First-principles data

Compound & measured & Theory & Maximum local magnetic moment [Bohr magnetons] & net magnetization [T] & min(E$_{non}$-FM) − E$_{FM}$ [meV per magnetic atom] \\
\hline
alpha-CoV$_{2}$O$_{6}$ & ordered moment 4.77 μB (for Co, 4 K, neutron powder diffraction), saturation moment per atom 0.5 μB (powder, in a saturating field, 2 K, SQUID-VSM) & r2SCAN+U & 2.57 & 0.00 & -1 \\